Calculated properties

DFT-PBEsol predicts that a P(O) center (3-fold site) in Pb3O4 (No. 55) (1 out of 16) (remark: doubtful) has a M_tot per cell of 0.373 μ_B and a largest atomic spin magnetic moment of 0.105 μ_B. GFN1-xTB (tight binding) predicts that NaCl-type GaP has a volume per atom of 18.6 Å³/atom. Experiment gives GaP (F-43m) a volume of 20.24 Å³/atom (diffraction).